When Ca4Ni6O13 [Fmm2] is calculated with PBE+U, the net magnetic moment is 0.00 μB/atom.

When Ni₂ReSn [Fm3̄m] is calculated with WC, the net magnetic moment is 0.31 μB/atom.

When Fe6CuSn4 [R-3m] (at 5 GPa) is calculated with DFT-LDA, the net magnetic moment is 1.06 μB/atom.

When WCoGe [P6̄2m] ((101̄0) plane strained biaxially by -3%) is calculated with DFT (PBEsol), the net magnetic moment is 0.00 μB/atom.

We ran DFT (PBE) on MnZn₃ [Cmmm] (remark: not the ground state) and found that its net magnetic moment is 0.64 μB/atom.

We ran DFT (PBEsol) on CoIr₂ [P3̄m1] ((0001) plane strained biaxially by +2%) and found that its net magnetic moment is 0.55 μB/atom.

When TiInP₂ [P4/mmm] (keeping the ScInP₂ lattice) is calculated with DFT-LDA, the net magnetic moment is 0.00 μB/atom.

We ran PBE+D3(BJ) on VSn2S2Se4 [Cm] (+2.25% biaxial strain in the (001) plane, other dimensions held) and found that its net magnetic moment is 0.11 μB/atom.

We ran DFT (r2SCAN) on FeB [Pnma] (+2.4% uniaxial strain along [010]) and found that its net magnetic moment is 0.85 μB/atom. Experiment gives unstrained FeB (beta-FeB type, Pnma) a saturation moment per atom of 0.55 μB (4 K, magnetometry).

When MoSi3O8 [P-4m2] (at 12 GPa) is calculated with RPBE, the net magnetic moment is 0.03 μB/atom.

When TiReTe4 [P-6m2] is calculated with rev-vdW-DF2, the net magnetic moment is 0.02 μB/atom.

When HfW2VO8 [P-4m2] (on the lattice of HfTi2VO8) is calculated with optB88-vdW, the net magnetic moment is 0.14 μB/atom.